Computed values

Q: What does PET-MAD-S 1.6 (machine-learned potential) give for CdPbZr2S6 [Pmm2] (remark: without LO-TO splitting)?
A: The top optical phonon is 396 cm⁻¹.

Q: What does MACE-MPA-0 (machine-learned potential) give for HfNb2O6 [C222] (remark: without LO-TO splitting)?
A: The top optical phonon is 659 cm⁻¹.

Q: What does PET-OMAD-S (machine-learned potential) give for WMoSe6 [P4/mmm] (remark: without LO-TO splitting)?
A: The top optical phonon is 264 cm⁻¹.

Task: estimate the DFT-PBE result for zinc-blende InP (ε_biax = +0.5% in the (001) plane) (remark: without LO-TO splitting).
Answer: top optical phonon 282 cm⁻¹
Experimentally, unstrained InP (zinc blende (B3), F-43m) has a highest zone-centre phonon of 306.9 cm⁻¹ (confocal micro-Raman).

Q: What does PET-OMat-S (machine-learned potential) give for Cd2SnSe2Te [Imm2] (remark: without LO-TO splitting)?
A: The top optical phonon is 122 cm⁻¹.

Q: What does DFT-PBE give for SnSi3 [P-4m2] (-1% biaxial strain in the (110) plane) (remark: without LO-TO splitting)?
A: The top optical phonon is 450 cm⁻¹.

Q: What does MACE-MPA-0 (machine-learned potential) give for BaSrNb2O6 [P4/mmm] (remark: without LO-TO splitting)?
A: The top optical phonon is 557 cm⁻¹.

Task: estimate the DFT-PBE result for CuS [P4_2/mmc] (under 20 GPa pressure) (remark: without LO-TO splitting).
Answer: top optical phonon 414 cm⁻¹
In experiments on CuS (hexagonal covellite, P63/mmc), the highest zone-centre phonon is 471 cm⁻¹ (film, Raman spectroscopy).

Task: estimate the DFT-PBEsol result for m-HfO2 (under 3 GPa pressure) (remark: without LO-TO splitting).
Answer: top optical phonon 776 cm⁻¹
As measured, HfO2 (P21/c) at ambient pressure has a highest zone-centre phonon of 773 cm⁻¹ (Raman scattering).

Task: estimate the DFT-PBE result for AuCuSn2 [P-3m1] (remark: without LO-TO splitting).
Answer: top optical phonon 193 cm⁻¹

Task: estimate the PET-OMAD-S (machine-learned potential) result for PbSiCSn [Pmm2] (remark: without LO-TO splitting).
Answer: top optical phonon 834 cm⁻¹

Task: estimate the DFT-PBE result for CdHgSe2 [P3m1] (+0.75% [1-100] uniaxial strain) (remark: without LO-TO splitting).
Answer: top optical phonon 168 cm⁻¹